DFT results

Compound & Space group & Case & Method & Remark & Result & measured \\
\hline
GeSSe & P2/m & free-standing 2D crystal, 5L & PBE+D3(BJ) & - & electron work function 5.7 eV & - \\
W4S3Se5 & P3m1 & neutral W vacancy (V_W) (site 2 of 4), 36-atom cell, chemical potentials of the pure elements & PBE+rVV10L & doubtful: it includes the strain energy of another functional's geometry & defect formation energy 5.1 eV & - \\
Au5Ga & R32 & neutral Ga vacancy (V_Ga), supercell size: 24 atoms & DFT (PBE) & - & density of states within about 0.4 eV of the Fermi energy 0.327 states/eV per atom & - \\
Sc2PbSnO6 & R3 & neutral Sc vacancy (site 1 of 2), 30-atom cell & DFT (PBEsol) & - & average outward breathing displacement of the defect's nearest neighbours 0.249 Å; maximum atomic displacement in the host lattice 0.475 Å & - \\
CaZn2P2(11-20) surface & P-3m1 & film 8.0 angstroms in thickness & DFT (PBEsol) & - & surface energy γ 0.9 J m⁻² & - \\
WSeS & P-6m2 & V substituting for W (next to 3 S and 3 Se), 25% V & PBE0 & - & calculated max. energy gap near EF 0.869 eV; calculated gap between the highest occupied and lowest unoccupied levels 0.869 eV; net magnetic moment of the simulation cell (spin only) 1 μ_B; largest local magnetic moment (spin contribution) 1.145 μ_B & WSeS (P3m1): optical gap = 1.84 eV (film, 1 layer, photoluminescence band centre) \\
WMo7N8 & Cm & - & DFT (LDA) & - & density of states within about 0.4 eV of the Fermi energy 0.403 states/eV per atom & - \\
Al3BiAsSb & P3m1 & Zn dopant on an Al site (Zn_Al) (next to 1 As and 3 Sb), 1 out of 12 & TPSS & doubtful: it includes the strain energy of another functional's geometry & substitution energy E_sub 0.5 eV & - \\
Ge3Si3N8 & Pm & O substituting for N (site 4 of 8), 1 in 16 & DFT (PBEsol) & - & calculated max. energy gap near EF 2.341 eV; calculated gap between the highest occupied and lowest unoccupied levels 0.000 eV & - \\
TiIrSi2 & P21/m & neutral Ti-on-Ir antisite, 32-atom cell, from the pure elements & LAK & doubtful: it includes the strain energy of another functional's geometry & defect formation energy 1.0 eV & - \\
Ta3Ge4Si2(001) surface & C2 & film 20.0 angstroms in thickness & optB86b-vdW & - & electron work function 4.5 eV & - \\
NaAuTe(11-20) surface & P63/mmc & film 9.4 angstroms in thickness & DFT (LDA) & doubtful: it includes the strain energy of another functional's geometry & surface energy γ 0.3 J m⁻² & - \\